{"compound": "Sc3GaAl2N6", "space_group": "Cm", "method": "r²SCAN", "calculated direct band gap [eV]": 3.208}
{"compound": "Ba3Mn2FeO9", "space_group": "P3m1", "system": "ε_biax = -1.5% in the (0001) plane", "method": "PBEsol+DMFT", "maximum PM-phase persistent d-shell moment [μB]": 3.736, "maximum equal-time d-shell moment [μB]": 3.896}
{"compound": "CuMnO2", "space_group": "P-1", "system": "ε_biax = +1% in the (001) plane", "method": "r²SCAN", "volume per atom [Å^3/atom]": 11.6, "experiment": "unstrained CuMnO2 (C2/m): volume 11.38 Å³/atom (diffraction)"}
{"compound": "Co2NiIn3", "space_group": "I4/mmm", "system": "I4/mmm order with 56% unlike pairs", "method": "r²SCAN", "remark": "doubtful: it includes the strain energy of another functional's geometry", "energy relative to the ordered P4/mmm structure [meV atom⁻¹]": -8.405}
{"compound": "CaIn2Sb", "space_group": "P4/mmm", "system": "at 4.5 GPa", "method": "HISS", "calculated band gap [eV]": 0.00}
{"compound": "MgScRhPt", "space_group": "F-43m", "method": "HSE", "ΔEf [eV atom⁻¹]": -1.13}
{"compound": "Cr3AgSe8", "space_group": "C2/m", "system": "(010)-layered antiferromagnetic order", "method": "r²SCAN", "maximum local spin moment [μB]": 3.091, "total energy with respect to the ferromagnetically initialized calculation [meV per Cr atom]": 46.65}
{"compound": "LaRhNiSnSb", "space_group": "P4/nmm", "method": "GGA-PBEsol", "ΔEf [eV atom⁻¹]": -0.79}
{"compound": "V6N", "space_group": "P-31m", "method": "PBEsol+DMFT", "maximum PM-phase persistent d-shell moment [μB]": 0.290, "maximum equal-time d-shell moment [μB]": 1.904, "quasiparticle mass enhancement factor m*/mb": 1.371}
{"compound": "VIr4Ni3", "space_group": "I4/mmm", "method": "PBEsol+SOC", "electronic DOS in a window of about ±0.2 eV centered on the Fermi energy [states/eV per atom]": 1.151}
{"compound": "Cu2GeSeS2", "space_group": "Cc", "method": "HSE", "volume per atom [Å^3/atom]": 19.6}
{"compound": "HgScAu", "space_group": "Cmcm", "method": "MACE-MPA-0 (machine-learned potential)", "ΔEf [eV atom⁻¹]": -0.56}
{"compound": "Co2Ni2Cu3", "space_group": "Imm2", "method": "HISS", "magnetic moment per atom [Bohr magnetons per atom]": 0.80}
{"compound": "Al6AsN5", "space_group": "P31m", "method": "DFT-LDA", "remark": "doubtful", "hole conductivity effective mass (directional harmonic mean) [m0]": 1.610}
{"compound": "Ge3Te4", "space_group": "R-3m", "system": "under 1 GPa pressure", "method": "r2SCAN+rVV10", "remark": "doubtful", "electronic DOS in a window of about ±0.2 eV centered on the Fermi energy [states/eV per atom]": 0.487}
{"compound": "MgNi5", "space_group": "Cmmm", "method": "PBEsol+DMFT", "maximum PM-phase persistent d-shell moment [μB]": 0.245, "maximum equal-time d-shell moment [μB]": 1.006, "quasiparticle mass enhancement factor m*/mb": 2.089}